Calculated properties

Ti₄Ga₂AlGe₅ (I4̄m2, No. 119) was studied in DFT (PBEsol), where its volume equals 15.6 Å³/atom.
τ-Hf₂Co₂₁B₆ was studied in r2SCAN meta-GGA, where its volume equals 10.1 Å³/atom.
Within r2SCAN meta-GGA, Li₂Si₂O₅ (Ccc2, No. 37) is found to have a volume of 11.3 Å³/atom. Experiment gives Li2Si2O5 (Ccc2) a volume of 11.23 Å³/atom (293 K, diffraction).
Within r2SCANh, Ba₈Sr₈HfTi₁₅O₄₈ (I4mm, No. 107) is found to have a volume of 12.4 Å³/atom.
Within r2SCAN+rVV10, ZrMoO4 (P-1) is found to have a volume of 11.4 Å³/atom.
ilmenite NiTiO₃ was studied in r2SCAN meta-GGA, where its volume equals 10.0 Å³/atom. Experiment gives it a volume of 10.11 Å³/atom (diffraction).
BaSr₂₃Zr₄O₃₂ (Cmmm, No. 65) was studied in r2SCAN0, where its volume equals 17.3 Å³/atom.
Within r2SCAN meta-GGA, KRh₂Sn (P6₃/mmc, No. 194) is found to have a volume of 27.0 Å³/atom.
Within r2SCAN meta-GGA, LaTaSi₃ (P6₃/mmc, No. 194) is found to have a volume of 19.4 Å³/atom.
Within PBE0, Ba₁₇Ca₉MnO₂₇ (P3m1, No. 156) is found to have a volume of 18.4 Å³/atom.
fluorite ZrO₂ was studied in r2SCAN meta-GGA, where its volume equals 11.0 Å³/atom. In experiments on it, the volume is 11.34 Å³/atom (diffraction).
Within r2SCANh, Bi₃Ta₁₂O₃₂(AsO₄) (Cm, No. 8) is found to have a volume of 13.1 Å³/atom.
Within r2SCAN+rVV10, KMgSbTe3 (P21/m) is found to have a volume of 35.6 Å³/atom.
Within r2SCAN+rVV10, LaZrRh (P4/nmm, No. 129) is found to have a volume of 24.4 Å³/atom.
Y₂Co₂Al (Immm, No. 71) was studied in r2SCAN meta-GGA, where its volume equals 19.1 Å³/atom.
Ta3V3C (Fd-3m) was studied in r2SCAN meta-GGA, where its volume equals 14.2 Å³/atom.
Within rev-vdW-DF2, bcc SF6 (Im-3m) is found to have a volume of 14.4 Å³/atom. In the lab, SF6 (C2/m) shows a volume of 12.64 Å³/atom (diffraction).
La₂Ru₂Sn (C2/c, No. 15) was studied in r2SCAN meta-GGA, where its volume equals 23.8 Å³/atom.
Ni₈ZnSi₂ (Immm, No. 71) was studied in r2SCAN meta-GGA, where its volume equals 11.0 Å³/atom.
Within r2SCAN meta-GGA, Mn₈Fe₂₄Si₃₂C (R3, No. 146) (non-spin-polarized) is found to have a volume of 10.7 Å³/atom.
Within r2SCAN+rVV10, Ag₂HgSiTe₃Se (Cm, No. 8) is found to have a volume of 29.4 Å³/atom.
LaScIr (P4/nmm, No. 129) was studied in r2SCAN meta-GGA, where its volume equals 23.8 Å³/atom.
CdZr₂Ti₂N₃ (P6₃/mmc, No. 194) (non-spin-polarized) was studied in r2SCAN meta-GGA, where its volume equals 13.3 Å³/atom.
Within r2SCAN+rVV10, NaTaN2 (R-3m) is found to have a volume of 11.8 Å³/atom.
Within r2SCAN+rVV10, ikunolite (Bi₄S₃) (R3̄m, No. 166) is found to have a volume of 28.5 Å³/atom. Experiment gives it a volume of 27.83 Å³/atom (diffraction).
Li4As2O7 (P-1) was studied in r2SCAN meta-GGA, where its volume equals 11.6 Å³/atom.
SrWO₄ (P2₁/c, No. 14) was studied in r2SCAN+rVV10, where its volume equals 14.6 Å³/atom.
Sm₈Pd₇GaSb₁₆ (I4̄m2, No. 119) (non-spin-polarized) was studied in r2SCAN meta-GGA, where its volume equals 24.2 Å³/atom.
Within r2SCAN meta-GGA, GaAl(PO₄)₂ (P3₂21, No. 154) is found to have a volume of 12.9 Å³/atom.
Co₁₆CuSi₁₅ (Fm3̄m, No. 225) was studied in r2SCAN meta-GGA, where its volume equals 10.5 Å³/atom.
Within r2SCAN meta-GGA, Y2Pd5Cu5 (Pmmm) is found to have a volume of 16.1 Å³/atom.
MnCoRu₁₄ (P4/mmm, No. 123) was studied in r2SCAN meta-GGA, where its volume equals 13.4 Å³/atom.